First-principles data

formula, symmetry, case, theory, remark, heat of formation [eV/atom], experiment
rhombohedral ScInAl2O6, "R3, #146", -, vdW-DF-cx, -, -2.9, -
trigonal In3Al2GaN6, "P31m, #157", -, AM05, doubtful: it includes the strain energy of another functional's geometry, -0.5, -
rhombohedral Ba8HfZrO12, "R-3, #148", -, DFT (PBEsol), -, -2.9, -
MoPBr, P63mc, -, PET-MAD-S 1.6+D3(BJ) (machine-learned potential), -, -0.4, -
rhombohedral In4GaSb5, "R3m, #160", -, MACE-MPA-0 (machine-learned potential), -, -0.1, -
orthorhombic Mg3AsSb, "Pmm2, #25", -, DFT (PBEsol), -, -0.4, -
orthorhombic ZrTiO4, "Pmn2_1, #31", -, DFT (PBEsol), -, -3.2, "ZrTiO4 (alloy, Pbcn): formation enthalpy = -2024 kJ/mol (298 K, oxide-melt solution calorimetry)"
monoclinic TaWMoP3, "Cm, #8", -, r2SCAN meta-GGA, doubtful: it includes the strain energy of another functional's geometry, -0.7, -
WC-type VN, P-6m2, -, PET-OMat-S (machine-learned potential), -, -1.2, VN (Fm-3m): formation enthalpy = -217.1 kJ/mol (298.15 K)
D019 NbCo3, -, -, r2SCAN meta-GGA, doubtful: it includes the strain energy of another functional's geometry, 0.0, "NbCo3 (phase not stated): formation enthalpy = -14.1 kcal/mol, or -0.153 eV/atom (298 K)"
SnGeTe4, -, two-dimensional (2D) nanosheet, MACE-MPA-0 (machine-learned potential), -, 0.0, -
RbGaF4, I-4m2, -, DFT-LDA, -, -2.8, -
rhombohedral NaLiTaNbO6, "R3, #146", -, optB88-vdW, doubtful: it includes the strain energy of another functional's geometry, -2.9, -
MoPt, Pmma, -, PET-OMat-S (machine-learned potential), -, -0.3, -
NiSi, Pmmn, -, DFT (PBEsol), -, -0.5, "NiSi (Pnma): formation enthalpy = -89.6 kJ/mol, or -0.464 eV/atom (298 K)"
InAlN2, P3m1, -, PBE+D3, doubtful: it includes the strain energy of another functional's geometry, -0.6, -